First-principles data

Crystal	Symmetry	System	measured	Theory	Remark	Mean atomic volume [Å^3/atom]
CaIrO3-type Ga2O3	Cmcm	-	Ga2O3 (C2/m): volume 10.44 Å³/atom (273 K, diffraction)	DFT-PBEsol	-	9.3
Ge1 Mg1 N2	P3m1	-2% biaxial strain parallel to (0001)	-	DFT-PBEsol	-	11.6
Al1 N3 Zr4	P6₃/mmc	P = 10 GPa	-	DFT-PBEsol	-	13.3
HfSiSe4	P-4m2	-	-	SevenNet-0 (machine-learned potential)	-	22.5
Mo2 Te8 Ti1 V1	Pm	-3.6% biaxial strain parallel to (001)	-	PBE+D3(BJ)	-	23.2
ordered Mg₀.₂₅Cd₀.₅Hg₀.₂₅Te	Cm	-	-	WC	-	34.4
NaCl-type ScSb	-	-	volume 24.87 Å³/atom (diffraction)	DFT (LDA)	-	23.7
B3 Co2 Mo1	Pmc2₁	-	-	DFT-PBE	-	9.4
WMoS3Te	Imm2	-2.25% biaxial strain in the (010) plane	-	MACE-MPA-0+D3(BJ) (machine-learned potential)	-	18.9
C5 Ta1 W4	P6̄m2	-	-	DFT-PBEsol	-	10.5
Al2 As3 In1	P3m1	-	-	DFT-PBEsol	-	24.6
Nb1 O5 Ta1	Pmc2₁	+1.2% biaxial strain parallel to (010)	-	DFT-PBEsol	-	17.7
Cu2 O10 Se2 Tl1	C2/m	+3% biaxial strain parallel to (001)	-	DFT-PBEsol	-	15.2
HfTa2Nb2C5	Imm2	+2% biaxial strain in the (001) plane	-	DFT-PBE	-	11.8
ordered Mg₀.₂Zn₀.₈S₀.₈Se₀.₂	R3m	+1.5% uniaxial deformation along [0001]	-	DFT-PBE	-	21.6
FeCoO2	P4/mmm	-0.75% biaxial strain in the (001) plane	-	DFT-PBEsol	not the ground state	9.3
C2 Mo3 N4 Ti3	P3̄m1	-	-	PET-OMAD-S (machine-learned potential)	-	9.9
Ga9 In2 N12 Y1	P1	+3% biaxial strain parallel to (010)	-	GFN1-xTB (tight binding)	-	13.8
Al6 As1 P5	C222	-	-	DFT-PBEsol	-	20.9
Ag1 Au1	R3̄m	input structure in space group R3̄m	-	DFT-PBE	-	17.8
Na2 O5 Si2	Ccc2	-	Na2 O5 Si2 (P21/c): volume 13.64 Å³/atom (diffraction)	DFT-PBE	-	14.2
Ba2 I1 Sb1	P4/mmm	+0.8% biaxial strain parallel to (001)	-	DFT-PBE	-	45.8
Ti3SiO8	P2/m	-3.6% biaxial strain in the (001) plane	-	rigid-ion Morse (force field)	-	9.5
Al6 Co2 Pt1	P4/mmm	P = 4 GPa	-	EAM (force field)	-	16.3